SiCl3 in R-3, at 6 GPa | HSE06+D3 | theoretical bandgap 5.91 eV
Sn2ZrS6 in R-3, No. 148 | sX-LDA | theoretical E_g (direct) 1.415 eV
IrCu2Ti in Fm-3m, No. 225 | DFT-LDA (remark: without LO-TO splitting) | highest optical phonon frequency at Γ 237 1/cm
AsSeCl in P3m1, at 4 GPa | PET-MAD-S 1.6+D3(BJ) (machine-learned potential) (remark: without LO-TO splitting) | highest optical phonon frequency at Γ 293 1/cm
Ga3YCa2 in P4/mmm, No. 123 | HSE (remark: doubtful: it includes the strain energy of another functional's geometry) | E_form -0.49 eV atom⁻¹
YTe (yttrium monotelluride) in P4/nmm, No. 129 | optB88-vdW | average volume per atom 29.4 Å^3/atom [experimental value: YTe (Fm-3m): volume 28.30 Å³/atom (diffraction)]
GaZn2Ag in R3m, No. 160 | DFT-LDA | N(E) within ~0.2 eV of E_F 0.267 states/eV per atom | average electron speed at the Fermi level 10.12 10⁵ m/s
Hf3Te2 in I4/mmm, No. 139 | vdW-DF-C09 | lowest zone-centre optic mode frequency (negative when imaginary) 65.55 1/cm
ordered Ga0.75Al0.25Sb in Pm, No. 6 | r²SCAN+D3(BJ) | theoretical bandgap 0.52 eV
SnCdAg2S4 in I-42m, No. 121 | HSEsol | theoretical E_g (direct) 1.203 eV
MoTiSi3C5 in P3m1, No. 156 | SevenNet-0 (machine-learned potential) (remark: without LO-TO splitting) | highest optical phonon frequency at Γ 775 1/cm
Ge2SSe2Te in P3m1 | r²SCAN+rVV10 (remark: without LO-TO splitting) | highest optical phonon frequency at Γ 349 1/cm
HgTe (mercury(II) telluride) in F-43m, No. 216, at p = 2 GPa | DFT-LDA | theoretical bandgap 0.00 eV [experimental value: HgTe (F-43m) at ambient pressure: band gap 0 eV (a semimetal, at an unstated temperature)]
ordered MoGe0.5Si1.5 in Cm, No. 8 | MACE-MPA-0 (machine-learned potential) | average volume per atom 14.0 Å^3/atom
Hf3Se2S3Te in P1, No. 1 | PET-OMat-S+D3(BJ) (machine-learned potential) | E_form -1.43 eV atom⁻¹
RbKCaSnO4 in P2/m, -3% biaxial strain in the (001) plane | r²SCAN | length of lattice vector a 5.696 angstrom | lattice constant b 3.245 angstrom | cell parameter along the c axis 6.585 angstrom | theoretical density 4.921 g/cm^3 | nearest-neighbor distance averaged over all atoms 2.284 angstrom | minimum distance from Rb to its nearest neighbors 2.830 angstrom
Mg2NaKP2 in P4mm, No. 99 | r²SCAN | E_form -0.77 eV atom⁻¹
PbZnAg2Te4 in I-42m, No. 121 | SevenNet-l3i5 (machine-learned potential) | lowest zone-centre optic mode frequency (negative when imaginary) 19.96 1/cm
TaRhPt in P63/mmc, on the lattice of TaRhCo | GGA-PBEsol | lowest zone-centre optic mode frequency (negative when imaginary) 80.89 1/cm
AlNiCrTi in F-43m, No. 216 | AM05 | N(E) within ~0.2 eV of E_F 1.476 states/eV per atom | average electron speed at the Fermi level 1.270 10⁵ m/s | spin polarization around the Fermi energy -77.93 % | highest spin magnetic moment among all atomic sites 1.001 μB
La3Zn2 in I4/mmm | MACE-MPA-0 (machine-learned potential) | arithmetic mean of the Voigt and Reuss shear moduli 19.04 GPa | E_Hill 48.61 GPa | elastic stiffness constant C11 54.03 GPa | elastic stiffness constant C12 28.34 GPa | elastic stiffness constant C13 26.99 GPa | elastic stiffness constant C33 53.14 GPa
AgCuNi2C8N8 in Amm2, No. 38 | r²SCAN+D3(BJ) | theoretical density 2.685 g/cm^3 | nearest-neighbor distance averaged over all atoms 1.310 angstrom | lattice constant b 9.998 angstrom | cell parameter along the c axis 10.06 angstrom | average bond length from Ag to its 4 closest atoms 2.061 angstrom
VAu3 in P4/nmm | r²SCAN | N(E) within ~0.2 eV of E_F 0.680 states/eV per atom
cubic titanium disulphide | HSEsol (remark: without LO-TO splitting) | highest optical phonon frequency at Γ 403 1/cm